DFT results

formula  space group  system  method  remark  highest optical phonon frequency at Γ [cm-1]  experiment
cubic AuCdCuLa  F-43m  -  SevenNet-l3i5 (machine-learned potential)  without LO-TO splitting  114  -
rhombohedral Co₃MnNi  R3m  -  PET-OMat-S (machine-learned potential)  without LO-TO splitting  269  -
gamma-gallium selenide  R3m  -  PBE+D3(BJ)  without LO-TO splitting  309  highest zone-centre phonon = 307.4 cm⁻¹ (γ, single crystal, 298 K, A1 mode, Raman scattering)
indium antimonide-I  -  -  MACE-MPA-0+D3(BJ) (machine-learned potential)  without LO-TO splitting  180  highest zone-centre phonon = 180 cm⁻¹ (zinc blende, Raman spectroscopy)
monoclinic Cd₂PbSeTe₂  Cm  -  r2SCAN meta-GGA  without LO-TO splitting  174  -
AgAlTe2  I-42d  +3% uniaxial strain along [100]  r2SCAN meta-GGA  without LO-TO splitting  312  -
cubic CaO₆SnTi₂  Fm-3m  -  SevenNet-0 (machine-learned potential)  without LO-TO splitting  818  -
rhombohedral Co₂Te₃  R-3  -  MACE-MPA-0 (machine-learned potential)  without LO-TO splitting  211  -
BrCsI₂Sn perovskite  P4/mmm  under uniaxial strain of +1.5% in the [100] direction, other dimensions fixed  DFT (PBEsol)  without LO-TO splitting  47  -
monoclinic NbTaW₂  P2/m  -  SevenNet-0 (machine-learned potential)  without LO-TO splitting  197  -
VS2  P-3m1  on the lattice of HfS2  DFT-LDA  without LO-TO splitting  286  -
In2TeSe  -  sheet, -1% uniaxial strain in its plane, at right angles to a shortest lattice vector  SevenNet-l3i5 (machine-learned potential)  without LO-TO splitting  194  -
rhombohedral IMg₂Sb  R3m  -  PBE+D3(BJ)  without LO-TO splitting  301  -
hexagonal zinc telluride  P6₃mc  ε_biax = +0.8% in the (0001) plane  DFT (PBE)  without LO-TO splitting  168  unstrained ZnTe (zinc blende, F-43m): highest zone-centre phonon = 177 cm⁻¹ (single crystal, 300 K, off-resonance Raman)
trigonal Ge₂Si₃Sn  P3m1  ε_biax = +2.4% in the (0001) plane  DFT-LDA  without LO-TO splitting  425  -
trigonal In₃N₆Sc₂Y  P3m1  -  PET-OMAD-S (machine-learned potential)  without LO-TO splitting  605  -